We ran HSE on Ti2Pt2PbSi (#160) and found that its computed Eg is 1.09 eV.

We ran r²SCAN on Mg4SSe3 (I-42m) and found that its computed Eg is 3.45 eV.

Measurements on unstrained AlN (P63mc) find a band gap of 6.1 eV. We ran WC on AlN (#225) (-1.6% uniaxial strain along [111]) and found that its computed Eg is 4.54 eV.

As measured, CuBS2 (I-42d) has an optical gap of 3.61 eV (at an unstated temperature, by diffuse reflectance, on a powder). We ran GW (G₀W₀@HSE06) on chalcopyrite CuBS2 (+3% biaxial strain in the (110) plane, other dimensions held) and found that its computed Eg is 2.94 eV.